1. Nb5Mo4Al (P4/mmm, No. 123), neutral carbon in an interstitial position (C_i), 40-site supercell: HSE06 density of states within about 0.4 eV of the Fermi energy 0.524 states/eV per atom
2. MoTlOCl4 (C2, No. 5), nanosheet, 2 ML: HSE12s ionization potential 7.4 eV
3. Pt2Al3 (P-3m1, No. 164): optB88-vdW density of states within about 0.4 eV of the Fermi energy 0.190 states/eV per atom
4. Ta6Mo2W3Co (Immm): r²SCAN+rVV10 formation energy -0.1 eV atom⁻¹
5. rutile SnO2 (P42/mnm), Ag substituting for Sn, 1 in 8: r²SCANh (remark: doubtful: a missing or small moment may come from starting with too little spin, or none) calculated widest gap in the density of states around E_F 1.013 eV, cell spin magnetic moment 0.000 Bohr magnetons, largest atomic spin magnetic moment 0.000 Bohr magnetons; vs experiment: undoped SnO2 (P42/mnm): band gap = 3.6 eV (300 K, optical)
6. Rb2NbCl6 (Fm-3m, No. 225), bromine substituting for chlorine (Br_Cl), 1/24 substitution: r2SCAN density of states within about 0.4 eV of the Fermi energy 0.807 states/eV per atom
7. Sc4Sb3Se (Cmmm, No. 65), niobium substituting for antimony (Nb_Sb) (site 1 of 2), 1/12 substitution: r2SCAN ΔE_sub 4.6 eV
8. SrBi2O4 (R-3m, No. 166), germanium substituting for bismuth (Ge_Bi), 1/8 substitution: vdW-DF (remark: doubtful: the moment doesn't fit the electron count, so bands are partly filled on this k-mesh) calculated widest gap in the density of states around E_F 1.121 eV, calculated occupied-unoccupied gap 0.000 eV